First-principles data

hexagonal gallium telluride, two-dimensional structure, 1L; PBE+D3(BJ); enthalpy of formation -0.24 eV per atom
Mg₂WMoO₈ (magnesium tungsten molybdenum oxide) in C2; DFT (PBE); enthalpy of formation -2.33 eV per atom
BaSi₂ (barium disilicide) in P6/mmm; DFT (PBE) (remark: doubtful: it includes the strain energy of another functional's geometry); enthalpy of formation -0.40 eV per atom [measured: BaSi2 (Pnma): formation enthalpy -140 kJ/mol, or -0.484 eV/atom (powder, Knudsen effusion vapour pressures)]
In2 S1 Se1 in Pmn2₁; PET-MAD-S 1.6+D3(BJ) (machine-learned potential); enthalpy of formation -0.70 eV per atom
Na₃LiH₄ (sodium lithium hydride) in Pm-3m; r2SCAN+D4; enthalpy of formation -0.32 eV per atom
intermetallic InAuSn₈ in C222; DFT (PBE); enthalpy of formation 0.01 eV per atom
Ge1 Si3 W2 in Amm2; DFT (PBEsol) (remark: doubtful: it includes the strain energy of another functional's geometry); enthalpy of formation -0.31 eV per atom
CaFCl in P63/mmc; DFT (PBE); enthalpy of formation -3.11 eV per atom
BaEu₃O₄ (barium europium oxide) in Pm-3m; DFT (PBE); enthalpy of formation -2.65 eV per atom
HfTiO4 in Pmmm; r2SCAN meta-GGA; enthalpy of formation -3.58 eV per atom [measured: HfTiO4 (orthorhombic alpha-PbO2 type, disordered, Pbcn): formation enthalpy -2034 kJ/mol, or -3.513 eV/atom (powder, 298 K, oxide-melt solution calorimetry with tabulated oxide enthalpies)]
B1 Ga2 P3 in Cc; r2SCAN meta-GGA (remark: doubtful: it includes the strain energy of another functional's geometry); enthalpy of formation -0.39 eV per atom
TiSn₄S₁₀ (titanium tin sulfide) in C2/m, two-dimensional structure, 1L; DFT-LDA (remark: doubtful: it includes the strain energy of another functional's geometry); enthalpy of formation -0.62 eV per atom
PtNiSi₂ (platinum nickel silicide) in Pmc2₁; DFT (PBEsol) (remark: doubtful: it includes the strain energy of another functional's geometry); enthalpy of formation -0.66 eV per atom
MgCr₂Se₄ (magnesium chromium selenide) in Fd-3m; DFT (PBE); enthalpy of formation -0.73 eV per atom
NaLiCO₃ (lithium sodium carbonate) in C2/m; DFT (PBEsol); enthalpy of formation -1.77 eV per atom
Ge1 O12 Si4 Sn1 in C222; optB86b-vdW (remark: doubtful: it includes the strain energy of another functional's geometry); enthalpy of formation -2.43 eV per atom
B1 In1 P2 in R3m; WC; enthalpy of formation 0.13 eV per atom
W3MoSe8 in Pm; PET-OMAD-S (machine-learned potential) (remark: doubtful: it includes the strain energy of another functional's geometry); enthalpy of formation -0.50 eV per atom
YScN2 in C2/m; DFT (PBE); enthalpy of formation -1.76 eV per atom
Li1 N2 Na1 O6 in R-3; AM05 (remark: doubtful: it includes the strain energy of another functional's geometry); enthalpy of formation -1.00 eV per atom
C3 Ge5 Si4 in Cm; DFT (PBE); enthalpy of formation 0.32 eV per atom
In4AlSbAs4 in P1; DFT (PBE); enthalpy of formation -0.25 eV per atom
MoSi2-type Au₂Al; PET-OMAD-S (machine-learned potential); enthalpy of formation -0.35 eV per atom [measured: Au2Al (γ): formation enthalpy -104.7 kJ/mol, or -0.3617 eV/atom]
CuPt-ordered Ga₂PAs in R3m; WC (remark: doubtful: it includes the strain energy of another functional's geometry); enthalpy of formation -0.34 eV per atom